{"compound": "MgAl₂O₄ spinel", "method": "r2SCAN0", "calculated smallest valence-to-conduction band separation at the same k-point [eV]": 8.65}
{"compound": "Ba₂GdNbO₆ double perovskite", "space_group": "I4/m", "method": "r2SCAN0", "calculated smallest valence-to-conduction band separation at the same k-point [eV]": 5.72}
{"compound": "γ-Si₃N₄", "space_group": "Fd3̄m", "system": "on the r2SCAN structure", "method": "B3LYP", "calculated smallest valence-to-conduction band separation at the same k-point [eV]": 5.36, "expt.": "band gap = 5.05 eV"}
{"compound": "rock-salt RbH", "space_group": "Fm3̄m", "method": "HSE06", "calculated smallest valence-to-conduction band separation at the same k-point [eV]": 3.91, "expt.": "band gap = 4.91 eV (powder, optical transmission)"}
{"compound": "Ag2CrO4", "space_group": "Pnma", "system": "on the r2SCAN structure", "method": "CAM-B3LYP", "calculated smallest valence-to-conduction band separation at the same k-point [eV]": 5.51}
{"compound": "thiospinel MnCr₂S₄", "method": "HSE06+D3", "remark": "D3 may have made this false", "calculated smallest valence-to-conduction band separation at the same k-point [eV]": 2.58}
{"compound": "CuCd(SeO₃)₂", "space_group": "P2₁/c", "method": "B3LYP", "calculated smallest valence-to-conduction band separation at the same k-point [eV]": 3.88}
{"compound": "chalcopyrite AgGaS2", "space_group": "I-42d", "system": "on the r2SCAN structure", "method": "LC-ωPBE", "calculated smallest valence-to-conduction band separation at the same k-point [eV]": 7.17, "expt.": "band gap = 2.65 eV"}
{"compound": "alpha-K₂Hg₃Sn₂S₈", "method": "PBE", "calculated smallest valence-to-conduction band separation at the same k-point [eV]": 1.83}
{"compound": "RbAuI₃", "space_group": "C2/m", "system": "on the r2SCAN+rVV10 structure", "method": "mBJ", "calculated smallest valence-to-conduction band separation at the same k-point [eV]": 0.55}
{"compound": "zinc-blende AlN", "method": "HSEsol", "calculated smallest valence-to-conduction band separation at the same k-point [eV]": 5.65, "expt.": "AlN (F-43m): smallest direct gap = 5.93 eV (film, spectroscopic ellipsometry)"}
{"compound": "anduoite (RuAs₂)", "method": "r2SCAN", "calculated smallest valence-to-conduction band separation at the same k-point [eV]": 0.94}
{"compound": "szomolnokite (FeSO4·H2O)", "space_group": "C2/c", "method": "optB88-vdW", "calculated smallest valence-to-conduction band separation at the same k-point [eV]": 0.49}
{"compound": "ilmenite NiTiO3", "space_group": "R-3", "method": "PBE0", "calculated smallest valence-to-conduction band separation at the same k-point [eV]": 5.18}
{"compound": "delafossite CuFeO₂", "method": "revPBE", "calculated smallest valence-to-conduction band separation at the same k-point [eV]": 0.37}
{"compound": "K₃NaSn₃Se₈", "space_group": "P4/nbm", "method": "HSE06", "calculated smallest valence-to-conduction band separation at the same k-point [eV]": 2.48}